Crystal, Symmetry, Case, Theory, Remark, c-axis lattice thermal conductivity at 300 K [W/m-K], experimental value
MgZnSeTe, R3m, -, r²SCAN, doubtful, 11.15, -
tetragonal GaAl2N3, "I4/mmm, tetragonal", -, r²SCAN, doubtful, 21.47, -
BaZnAsF, P4/nmm, -, r²SCAN, doubtful, 3.627, -
Cd2MgSeTe2, P3m1, -, PBEsol, doubtful, 3.552, -
alpha-MoTe2, -, -, rVV10, doubtful, 2.571, "thermal conductivity = 2.5 W/(m K) (single crystal, along c, 300 K, TDTR)"
Cd3Mg2S4Te, R3m, -, r²SCAN, doubtful, 3.819, -
tetragonal CsCdAs, "P4/nmm, tetragonal", -, r²SCAN, doubtful: two programs disagree under PBEsol, 0.623, -
GaAlN2, P3m1, at 9 GPa, PBEsol, doubtful, 142.2, -
rhombohedral Hg7S5Se2, "R3m, rhombohedral", -, PBEsol, doubtful, 0.910, -
trigonal ordered In0.5Ga0.5Sb, "P3m1, trigonal", -, r²SCAN, doubtful, 8.639, "In0.5Ga0.5Sb (alloy, F-43m): thermal conductivity = 0.053 W/(cm K) (polycrystal, 300 K)"
hexagonal MgCN2, "P63/mmc, hexagonal", shear strain of +0.75% between the [1-100] and [11-20] directions, PBEsol, doubtful, 17.68, -
trigonal Hg3Zn3S4Se2, "P3m1, trigonal", -, PBEsol, doubtful, 1.018, -
tetragonal AlB2N2P, "I-4m2, tetragonal", -, PBEsol, doubtful: two programs disagree under PBEsol, 46.45, -
tetragonal AlBN2, "P-4m2, tetragonal", "(110) biaxial strain, ε = +1.5%", PBEsol, doubtful: two programs disagree under PBEsol, 89.52, -
Hg6SeTe5, P-4m2, -, PBEsol, doubtful, 0.918, -
rhombohedral MgAl2S4, "R-3m, rhombohedral", -, rev-vdW-DF2, doubtful: two programs disagree under rev-vdW-DF2, 2.051, -
rhombohedral Zn7S5Te2, "R3m, rhombohedral", -, r²SCAN, doubtful, 6.683, -
tetragonal BaMgAsF, "P4/nmm, tetragonal", -, r²SCAN, doubtful, 2.786, -
HgZn3S4, R3m, -, PBEsol, doubtful, 1.244, -
tetragonal Zn2SiO4, "I-42m, tetragonal", pressure: 12 GPa, PBEsol, doubtful: two programs disagree under PBEsol, 13.57, -
trigonal ordered Mg0.375Hg0.125Zn0.5S, "P3m1, trigonal", -, r²SCAN, doubtful, 1.356, -
tetragonal ordered Ge0.625Sn0.375, "P-4m2, tetragonal", -, PBEsol, doubtful: two programs disagree under PBEsol, 7.083, -